Simulation summary

AM05 run on A15 Cr3Ga (Pm-3n, No. 223) finished: average volume per atom = 11.6 Å³/atom [lab value: volume = 12.58 Å³/atom (diffraction)]